First-principles data

We ran HSE06 hybrid DFT on La2 O7 Si2 in C2/m (on the lattice of La2Ti2O7) and found that its calculated VBM–CBM gap is 5.98 eV. When Hf1 La1 O6 Sb1 in P312 is calculated with HSE06 hybrid DFT, the calculated VBM–CBM gap is 5.17 eV. We ran HSE06 hybrid DFT on Mn6InGaC2 in Fm-3m and found that its calculated VBM–CBM gap is 0.00 eV. When intermetallic Ta3W2Mo in Cmmm is calculated with DFT (PBEsol), the calculated VBM–CBM gap is 0.00 eV. We ran HISS on WMo2 in P4/nmm (on the lattice of TaMo2) and found that its calculated VBM–CBM gap is 0.00 eV. We ran HSE06 hybrid DFT on BaPbF4 (barium lead fluoride) in P4/mmm and found that its calculated VBM–CBM gap is 5.33 eV. We ran HSE06 hybrid DFT on Al2 In1 P2 Sb1 in P3m1 (remark: doubtful) and found that its calculated VBM–CBM gap is 0.22 eV. We ran DFT (PBEsol) on ScTiInAl in I4/mmm and found that its calculated VBM–CBM gap is 0.00 eV. We ran DD-RSH-CAM on 2H-WSe2 in P63/mmc (at 1 GPa) and found that its calculated VBM–CBM gap is 1.36 eV. As measured, WSe2 (layer-type, P63/mmc) at ambient pressure has a band gap of 1.2 eV. When GeSnO4 in Pmmm is calculated with DFT-LDA, the calculated VBM–CBM gap is 0.78 eV. We ran HSE06 hybrid DFT on CaCo3B (calcium cobalt boride) in Pm-3m and found that its calculated VBM–CBM gap is 0.00 eV. We ran rVV10 on WOF4 in I4 and found that its calculated VBM–CBM gap is 4.36 eV. We ran PBEsol+D3(BJ) on Li4SrAs2 (lithium strontium arsenide) in R-3m and found that its calculated VBM–CBM gap is 0.81 eV. When fcc Ir in Fm-3m (+0.8% uniaxial strain along [110]) is calculated with HISS, the calculated VBM–CBM gap is 0.00 eV. In the lab, unstrained Ir (fcc, Fm-3m) shows a band gap of 0 eV (a metal, no gap). We ran DFT-LDA on Co4Al5Si3 (cobalt aluminum silicide) in P-43m and found that its calculated VBM–CBM gap is 0.00 eV. When YAlSe3 in P3m1 is calculated with DFT-LDA, the calculated VBM–CBM gap is 0.93 eV. When intermetallic Pd2Pt3Ag4 in Fmm2 is calculated with HISS, the calculated VBM–CBM gap is 0.00 eV. When RuAg3 in P-6m2 (on the lattice of RuRh3) is calculated with HISS, the calculated VBM–CBM gap is 0.00 eV. We ran HISS on intermetallic Ca6NiPd2In3 in Cmmm and found that its calculated VBM–CBM gap is 0.00 eV. When As1 Sb1 Se1 Y3 in C2 is calculated with HSE12s, the calculated VBM–CBM gap is 0.00 eV. When Pb2Sn2Se3Te in Cm is calculated with HISS, the calculated VBM–CBM gap is 0.63 eV. When 3R-MoSe2 in R3m (-2% uniaxial strain along [11-20]) is calculated with M11, the calculated VBM–CBM gap is 5.57 eV. As measured, MoSe2 (3-layer polytype, R3m) has an optical gap of 1.51 eV (nanostructure, 2 layers, photoluminescence). When Au2SnS2Se in Cmc21 is calculated with HSE03, the calculated VBM–CBM gap is 2.03 eV. When LiNbO3-type ZnTiO3 in R3c (-3% uniaxial strain along [0001]) is calculated with HSE06 hybrid DFT, the calculated VBM–CBM gap is 4.58 eV. In the lab, unstrained ZnTiO3 (R-3) shows a band gap of 3.06 eV. When In3GaP2Sb2 in C2 (+3% biaxial strain in the (100) plane) is calculated with HSE06 hybrid DFT, the calculated VBM–CBM gap is 0.50 eV. We ran HSE06 hybrid DFT on SnAs (tin arsenide) in P63/mmc and found that its calculated VBM–CBM gap is 0.00 eV. When Bi1 Ga1 Ge2 Se5 in Cm is calculated with HSE06 hybrid DFT, the calculated VBM–CBM gap is 1.23 eV. We ran WC on Ni3Sb (nickel antimonide) in I4/mmm and found that its calculated VBM–CBM gap is 0.00 eV.